Crystal & Symmetry & System & experiment & Theory & Result \\
\hline
bismuth monosulfide & C2/m & - & BiS (phase not stated): density = 7.7 g/cm³ & r2SCAN+rVV10 & mass per unit volume 7.32 g/cc; energy above the convex hull of competing phases 132 meV atom⁻¹; E_coh 3.06 eV atom⁻¹; density of states at the Fermi level 0.14 per eV per atom \\
cobalt dititanate & Cmcm & - & - & r2SCAN+rVV10 & largest atomic magnetic moment 2.47 μ_B; spontaneous magnetization 0.00 T; energy of the lowest non-ferromagnetic order relative to the ferromagnetic state -24 meV per magnetic atom \\
RaAlGeH & Pmn2₁ & - & - & r2SCANh & magnetization M 0.0 Bohr magnetons per atom \\
Na3BO3 & P-1 & - & - & r²SCAN & energy above the convex hull of competing phases 19 meV atom⁻¹ \\
Ga(OH)F₂ & Cc & - & - & HSE06 & computed VBM–CBM gap 6.0 eV \\
lutetium tellurate & P321 & - & - & r²SCAN & formation enthalpy -2.7 eV atom⁻¹ \\
CrVO4 & I41md & - & CrVO4 (CrVO4 type, Cmcm): ordered moment = 2.1 μB (for Cr, neutron diffraction) & PBE & largest atomic magnetic moment 2.04 μ_B; spontaneous magnetization 0.59 T; abs(P(EF)) 99 %; energy of the lowest non-ferromagnetic order relative to the ferromagnetic state 18 meV per magnetic atom \\
RbLiS & P2₁3 & - & - & r²SCAN & magnetization M 0.0 Bohr magnetons per atom \\
GdAg₂ & I4/mmm & - & - & r²SCAN & mass per unit volume 9.49 g/cc; energy above the convex hull of competing phases -38 meV atom⁻¹; E_coh 3.50 eV atom⁻¹; density of states at the Fermi level 0.36 per eV per atom \\
molybdenum sulfide selenide & P3m1 & - & - & optB86b-vdW & magnetization M 0.0 Bohr magnetons per atom \\
CaMn7O12 & Im-3 & - & CaMn7O12 (rhombohedral quadruple perovskite, R-3): bulk modulus = 190 GPa (single crystal, 300 K, high-pressure single-crystal XRD) & r2SCAN+U & B0 200 GPa \\
thallium(I) iodate & R3m & - & - & r2SCAN+rVV10 & magnetization M 0.0 Bohr magnetons per atom \\
rubidium tantalate & Pm3̄m & - & - & r²SCAN & shear modulus 138.2 GPa; E-modulus 339 GPa \\
FeScSbO₆ & P4₂nm & - & - & PBE & magnetization M 0.0 Bohr magnetons per atom \\
Sc2O2(SO4) & P-4 & - & - & PBE0 & magnetization M 0.0 Bohr magnetons per atom \\
RbZnP & P6₃/mmc & - & - & HSEsol & computed minimum vertical gap between the valence and conduction bands 1.43 eV; mass per unit volume 3.94 g/cc; energy above the convex hull of competing phases -75 meV atom⁻¹ \\
lead selenide & R3m & - & PbSe (Fm-3m): volume = 28.67 Å³/atom (298 K, diffraction) & r2SCAN+rVV10 & average volume per atom 32 Å^3/atom \\
Sc₂B₃C₉ & Pm & - & - & PBE & computed VBM–CBM gap 0.0 eV \\
MnCo₃N & Pm3̄m & double counting: fixed, kelvin: 1200 & - & PBEsol+DMFT at 1200 K with a fixed double counting, paramagnetic & paramagnetic DMFT band gap 0.0 eV; DMFT long-time local moment along one axis in the paramagnetic state, maximum over sites 3.9 μ_B; largest instantaneous local magnetic moment along one axis from DMFT 4.03 μ_B \\
GaSeI & P3m1 & - & - & a learned potential, which relaxed it where DFT didn't & MLFF-relaxed volume 29.49 Å^3/atom; formation energy from geometry optimization with a machine learning interatomic potential alone -0.655 eV atom⁻¹; energy above the convex hull after relaxation with a machine-learned potential alone 39 meV atom⁻¹ \\
Cs₃NiO₂(O₂) & P1̄ & - & - & r2SCAN+U & mass per unit volume 4.80 g/cc; energy above the convex hull of competing phases 34 meV atom⁻¹ \\
MgSe₂I & P2 & - & - & r2SCAN+rVV10 & magnetization M 0.0 Bohr magnetons per atom \\
sodium carbide & I4/mmm & - & Na2C2 (I41/acd): formation enthalpy = 17.18 kJ/mol (298 K) & r²SCAN & formation enthalpy 0.2 eV atom⁻¹ \\
Ba₂BiH & I4/mmm & - & - & HSE06 & computed VBM–CBM gap 0.0 eV \\